DFT results

At the rev-vdW-DF2 level, orthorhombic Ga2AsBr in Pmn2_1 shows a calculated band gap of 0.71 eV.
According to r2SCAN, the neutral Si vacancy (next to 2 Si, 3 Ti and 4 Zr) in monoclinic ZrTiSi2 in P2_1/m (32-atom cell) has a density of states within about 0.4 eV of the Fermi level of 0.471 states/eV per atom.
In the lab, PbTiO3 (P4mm) shows a volume of 12.67 Å³/atom (158 K, diffraction). At the PBEsol level, rhombohedral PbTiO3 (lead titanate) in R3m shows a volume of 12.3 Å³ per atom.
According to GFN1-xTB (tight binding), trigonal NaAg2Cu3Cl6 in P31m has a volume of 23.1 Å³ per atom.